Simulation summary

formula, symmetry, theory, remark, result, observed
PtSnS, "Pca21, #29", r²SCAN+rVV10, -, net magnetic moment μ 0.00 μB per atom, -
La5As2Te, "I4/mcm, #140", DFT (PBE), -, net magnetic moment μ 0.10 μB per atom, -
silver iron disulfide, "R3m, #160", r2SCAN meta-GGA, -, D_calc 4.52 g/cm^3; decomposition energy ΔEd (compound minus competing phases) 118 meV atom⁻¹; cohesive energy of the solid 3.69 eV/atom, "AgFeS2 (chalcopyrite, I-42d): density = 4.53 g/cm³"
NaAlF4, Cmcm, r²SCAN+rVV10, -, E_form -3.64 eV/atom, -
K5Co2Fe3O10, "I-42d, #122", r²SCAN+U, -, E_form -1.65 eV/atom, -
Rb2FeBr5, "I4mm, #107", r²SCAN+rVV10, -, computed direct band gap 1.31 eV, -
Hg2CoPd3Se6, P-3m1, "PBEsol+DMFT at 600 K with a fixed double counting, paramagnetic", -, "DMFT-calculated electronic gap of the paramagnet 0.0 eV; effective mass enhancement from dynamical mean-field theory 1.2; DMFT Sommerfeld coefficient Cel/T per formula unit 15.9 mJ/(mol K²); largest DMFT instantaneous local moment m_inst along the spin quantisation axis 1.42 μB; maximum persistent local moment μ_loc (one Cartesian component, paramagnetic DMFT) 0.4 μB", -
Cu2Mn3Te4, "I-42m, #121", r²SCAN+rVV10, -, average volume per atom 25.6 Å3/atom, -
Mn3As2, P-3m1, r2SCAN meta-GGA, -, largest atomic magnetic moment 4.30 μB; saturation magnetic polarisation Js 0.00 T; absolute DOS spin polarization at EF 0.0 %; min(E_non-FM) − EFM -333.9 meV per magnetic atom, "Mn3As2 (C2/m): ordered moment = 4.48 μB (for Mn, give or take 0.13, the largest of four Mn sites, at 3 K, by neutron diffraction, on a powder), net moment = 0.198 μB/atom (in a field of 10 kOe, at a low temperature, by magnetometry, on a powder)"
BiCuO2, "P21/m, #11", DFT (PBE), -, net magnetic moment μ 0.00 μB per atom, -
Ba2NiCoO6, R-3m, r2SCAN meta-GGA, -, computed band gap 0.10 eV, -
MnNi6Al, "P4/mmm, #123", DFT (PBEsol), -, E_form -0.26 eV/atom, -
aluminium antimonide, "Cmcm, #63", DFT (PBE), -, average volume per atom 24.1 Å3/atom, AlSb (F-43m): volume = 28.86 Å³/atom (diffraction)
Li3Mn2P2F, "Imm2, #44", r2SCAN meta-GGA, -, E_form -1.31 eV/atom, -
NbTeSCl2, "Cm, #8", r²SCAN+rVV10, -, energy per unit area required to peel a layer from the bulk 15.1 meV/Å², -
C4O2N4S2, "P-1, #2", r²SCAN+D4, -, computed band gap 2.58 eV, -
FeO2, Pbca, r²SCAN+U, -, average volume per atom 9.2 Å3/atom, FeO2 (P1): volume = 14.21 Å³/atom (diffraction)
T′-lanthanum copper oxide, "I4/mmm, #139", r2SCAN meta-GGA, -, computed direct band gap 0.74 eV, -
ScHf2TiN5, Cm, DFT (PBEsol), -, D_calc 8.00 g/cm^3, -
NiRhPtGe, Fmmm, r2SCAN meta-GGA, -, D_calc 13.29 g/cm^3; decomposition energy ΔEd (compound minus competing phases) 55 meV atom⁻¹; cohesive energy of the solid 5.25 eV/atom; DOS at the Fermi level 0.47 per eV per atom, -
Fe3Cr2O7F7, P-1, DFT (PBE), -, E_form -1.86 eV/atom, -
D4 silver antimony ditelluride, -, r2SCAN meta-GGA, -, E_form -0.10 eV/atom, "AgSbTe2 (Fm-3m): formation enthalpy = -0.115 eV/atom (298 K, EMF)"
Ba2TbVO6, "Fm-3m, #225", HSE06 hybrid DFT, 4f levels left out, computed band gap 2.84 eV, -
filled skutterudite LaOs4P12, Im-3, r2SCAN meta-GGA, -, D_calc 7.91 g/cm^3; decomposition energy ΔEd (compound minus competing phases) -10 meV atom⁻¹; cohesive energy of the solid 5.24 eV/atom; DOS at the Fermi level 0.30 per eV per atom, -